First-principles data

crystal	symmetry	system	theory	remark	result	experimental value
monoclinic SnGe2O6	C2/c, #15	-	the study of doping limits (r2SCAN, against HSE06's band edges)	-	n-type doping limit below the conduction-band bottom -1.04 eV	-
(102)-oriented tetragonal DyNi4As3 surface	P4/mmm, #123	-	r2SCAN	on (102), nearest to Ni	energy of CH4's fragments side by side in r2SCAN 1.27 eV	-
Be2Sn2AsP3	C2	Si on P's site	r2SCAN, against HSE06's band edges	-	defect's deepest level, from the nearer band edge 0.22 eV; defect's acceptor level, above the valence-band top 0.22 eV; defect's classical barrier to capture 2.41 eV; peak energy of the acceptor's emission 1.13 eV	-
orthorhombic CdC2N4H8S2Br2	Pnma, #62	-	r2SCAN+rVV10	-	density 2.81 g/cm³; energy above competing phases 68 meV/atom; cohesive energy 3.75 eV/atom	-
HfB	R-3m	rich: B	r2SCAN	-	surface energy of the lowest termination of the easiest face at the B-rich limit 2.02 J/m²; work function of the lowest termination of the easiest face at the B-rich limit 4.88 eV	-
ZrTi2O6	Pbcn	(110) surface	r2SCAN	-	ionization potential 7.54 eV	-
Zr8N5	P-4m2	-	PBEsol	-	density 7.00 g/cm³; energy above competing phases 29 meV/atom; states at Fermi level 0.46 per eV per atom	-
(111)-oriented tetragonal Nb3Al2 surface	P4/mbm, #127	-	r2SCAN	-	work function 4.21 eV	-
wolframite-type InVO4	P2/c, #13	-	derived from a search for surface states (r2SCAN)	may differ on a face or cut of like energy	share of the crystal's semilocal gap that the face keeps 89 %	-
rhombohedral Y3InO6	R-3, #148	O-site vacancy (VO)	the study of a defect in DD-RSH-CAM (with r2SCAN's lattice and size correction)	-	defect's deepest level by DD-RSH-CAM, from the nearer band edge 2.70 eV; anion vacancy's donor level below the conduction-band bottom, by DD-RSH-CAM 2.42 eV	-
rhombohedral BiMg2FeO6	R3, #146	start: r²SCAN	DFT (r2SCAN)	-	band gap of the r2SCAN run from which G0W0 starts 1.22 eV	-
trigonal Ba5Nb4O15	P-3m1, #164	-	HSE06	-	theoretical band gap 4.25 eV	band gap = 3.59 eV (powder, UV-vis diffuse reflectance)